First-principles data

[DFT-PBE] PdPt3Mo2 in Pmm2, No. 25, (110) slab, 4.5 Å film (remark: doubtful: it includes the strain energy of another functional's geometry): E_surf = 1.91 J/m²
[AM05] TiTlKF6 in P3m1, No. 156: formation enthalpy = -2.94 eV per atom
[DFT-r2SCAN] gallium(III) arsenide, (110) slab, 6.0 Å film: calculated E_gap = 0.52 eV; vs measured: bulk GaAs (zincblende, F-43m): band gap = 1.42 eV (300 K, spectroscopic ellipsometry)
[WC] CdZnSeTe in R3m, (11-20) surface, 6.6 Å film: IP = 5.39 eV
[DFT (LDA)] TiZrHfN3 in P3m1, No. 156: density of states N(E) averaged over approximately E_F ± 0.4 eV = 0.333 states/eV per atom
[DFT-PBE] Mg2GeSiN4 in Pc, No. 7: length of lattice vector a = 5.137 Å, unit cell dimension b = 5.440 Å, unit-cell parameter c = 8.342 Å
[DFT-r2SCAN] Al3GaN3P in P3m1, No. 156: density of states N(E) averaged over approximately E_F ± 0.2 eV = 0.051 states/eV per atom
[DFT-PBEsol] spinel MgRh2O4 in Fd-3m, Au substituting for Mg, 1 in 8 (remark: doubtful: it includes the strain energy of another functional's geometry): substitution energy = 5.99 eV
[DFT-r2SCAN] ordered TiGe0.5Si1.5 in P2, No. 3: density of states N(E) averaged over approximately E_F ± 0.4 eV = 0.340 states/eV per atom
[RPBE] rock salt hafnium mononitride in Fm-3m, No. 225, (001) slab, 9.1 Å film: WF = 1.58 eV; vs measured: HfN (Fm-3m): work function = 3.7 eV
[PW91] VTiO4 in P-421m, No. 113, (100) slab, 4.6 Å film: calculated E_gap = 0.00 eV
[DFT-PBE] Pb2Sr3Ba3O2 in P-4m2, No. 115: average volume per atom = 31.4 Å³ per atom
[HSE06@PBE] ZnK4P2 in R-3m, No. 166, (11-20) slab, 8.4 Å film: calculated min. direct gap = 0.931 eV
[DFT-PBEsol] spinel zinc thioaluminate, neutral Zn vacancy (V_{Zn}), 28-atom cell, from the pure elements: defect formation enthalpy ΔH_f = 3.78 eV
[PBE+D3(BJ)] YLa3Ge2I4 in Pm, No. 6: formation enthalpy = -1.46 eV per atom
[PET-OMAD-S (machine-learned potential)] TaAsP in C2/m, No. 12, (110) slab, 12.3 Å film: E_surf = 1.56 J/m²
[DFT-PBE] InGaPSb in R3m, (11-20) surface, 6.4 Å film: calculated min. direct gap = 0.349 eV
[DFT-PBEsol] NiCoSi4 in P4/nmm, No. 129, Ge-on-Si substitution (Ge_{Si}) (next to 2 Co, 2 Ni and 6 Si), 1 in 32: length of lattice vector a = 3.781 Å, unit-cell parameter c = 10.68 Å, ⟨d_NN⟩ (dopant site, 10-fold coordination) = 2.557 Å, relative variation of the volume per atom = 0.525 %
[DFT-PBEsol] Pt4Ni4Ge3Si5 in Pm: density of states N(E) averaged over approximately E_F ± 0.4 eV = 0.290 states/eV per atom
[DFT-PBE] ordered GeS0.5Te0.5 in Cm, No. 8, neutral H in an interstitial position (H_{i}), 36-atom cell: maximum host-atom displacement = 0.451 Å
[EAM (force field)] B2 MgAu in Pm-3m, No. 221: average volume per atom = 19.1 Å³ per atom; vs measured: volume = 17.48 Å³/atom (diffraction)
[DFT-r2SCAN] L21 InCu2La, neutral La vacancy (V_{La}), 32-atom cell: density of states N(E) averaged over approximately E_F ± 0.4 eV = 0.475 states/eV per atom
[DFT-PBE] EuS in Fm-3m, (001) surface, 11.4 Å film (remark: doubtful: it includes the strain energy of another functional's geometry): E_surf = 0.44 J/m²
[TPSS] silver manganese phosphate in P-1, No. 2, Sn-on-P substitution (Sn_{P}) (site 1 of 2), 1 in 4: calculated HOMO-LUMO gap = 0.080 eV
[DFT-PBEsol] ordered Sn1.5Ge1.5N4 in Pm, No. 6, neutral Sn on the Ge site (Sn_{Ge}) (site 3 of 3), 28-atom cell: mean outward NN displacement Δr around the defect = 0.141 Å, maximum host-atom displacement = 0.260 Å
[PBE+D3(BJ)] Sn4S2Te5Se in Pm, No. 6: average volume per atom = 27.4 Å³ per atom
[DFT-PBEsol] Pb2SSe in R-3m, (11-20) surface, 4.2 Å film: conduction band minimum below the vacuum level = 3.19 eV
[DFT-PBEsol] Ni2SiO4 in Fd-3m, Sn substituting for Si, 1 in 4: length of lattice vector a = 8.147 Å, ⟨d_NN⟩ (dopant site, 4-fold coordination) = 1.975 Å, relative variation of the volume per atom = 4.762 %
[DFT-r2SCAN] iron monoboride, slab cut parallel to the (010) plane, about 7 Å thick, with Mn for the outermost Fe (remark: doubtful): WF = 4.63 eV
[DFT-PBE] Re3MoS4Te4 in R3m, No. 160, neutral Mo on the Te site (Mo_{Te}) (next to 3 Re), 48-atom cell: density of states N(E) averaged over approximately E_F ± 0.4 eV = 0.289 states/eV per atom
[LDA (VWN)] 3R-NbS2 in R3m, sheet, 2 layers: density of states N(E) averaged over approximately E_F ± 0.2 eV = 0.846 states/eV per atom
[DFT-r2SCAN] In4CuAg in I422, No. 97, Pt-on-Ag substitution (Pt_{Ag}), 1 in 4: density of states N(E) averaged over approximately E_F ± 0.4 eV = 0.374 states/eV per atom